DFT results

| Formula | Symmetry | Theory | Result | experimental value |
|---|---|---|---|---|
| YAG (Y3Al5O12) | Ia-3d | HSEsol | ΔEf -3.52 eV/atom | formation enthalpy -7177 kJ/mol, or -3.719 eV/atom (298 K, calorimetry) |
| tarapacaite (K2CrO4) | - | r²SCAN0 | ΔEf -1.89 eV/atom | formation enthalpy -1403.7 kJ/mol (298 K) |
| B4C | Cm | LDA | calculated Eg 2.87 eV | B4C (rhombohedral, R-3m): band gap 2.1 eV (298 K, listed as direct) |
| otavite (CdCO3) | R-3c | AM05 | aggregate shear modulus 34.0 GPa; polycrystalline elastic modulus E 91.3 GPa; polycrystalline Poisson's ratio ν 0.342; elastic stiffness coefficient c11 177 GPa; elastic stiffness coefficient c12 91.0 GPa; elastic stiffness coefficient c13 71.0 GPa | - |